Calculated properties

[GW (G0W0 from HSE06)] In2GaAlSb4 [Pm]: calculated direct gap Eg,dir = 0.646 eV
[HSE12s] Sn3Se2Te [P21/m], on the lattice of Pb3Se2Te: calculated direct gap Eg,dir = 0.498 eV
[DSH] MgS [P42/mnm], +2% biaxial strain in the (110) plane: calculated direct gap Eg,dir = 5.284 eV
[rev-vdW-DF2] BSe [Fmm2]: calculated direct gap Eg,dir = 2.947 eV
[HSE06] NaInI4 [I-4]: calculated direct gap Eg,dir = 3.894 eV
[DD-RSH-CAM] GaAl5N6 [P3m1], -3% uniaxial strain along [0001], other dimensions held: calculated direct gap Eg,dir = 5.662 eV
[optB88-vdW] Li3YAs2 [P-3m1]: calculated direct gap Eg,dir = 1.183 eV
[HSE06] SnZnS2 [R3m]: calculated direct gap Eg,dir = 1.818 eV
[EV93] Mg2YSbO6 [R-3]: calculated direct gap Eg,dir = 4.549 eV
[HSE06] Mg2GaPN4 [Pmn2_1]: calculated direct gap Eg,dir = 4.058 eV
[ωB97X] BaCaPCl [R3m]: calculated direct gap Eg,dir = 6.730 eV
[mBJ] YSH [P-6m2], -1.6% biaxial strain in the (11-20) plane: calculated direct gap Eg,dir = 2.837 eV
[DSH] spinel CdGa2O4: calculated direct gap Eg,dir = 4.608 eV [measured: band gap = 3.5 eV (powder, diffuse reflectance)]
[r2SCAN+D3(BJ)] 2H-SnS2 [P-3m1], -4.5% biaxial strain in the (0001) plane: calculated direct gap Eg,dir = 2.244 eV [measured: unstrained SnS2 (CdI2 type (C6), P-3m1): smallest direct gap = 2.88 eV (direct transition, optical absorption)]
[vdW-DF3-opt1] SrC2 [C2/m]: calculated direct gap Eg,dir = 2.538 eV
[HSE06] PNO [Cc], +3% biaxial strain in the (001) plane, other dimensions held: calculated direct gap Eg,dir = 6.996 eV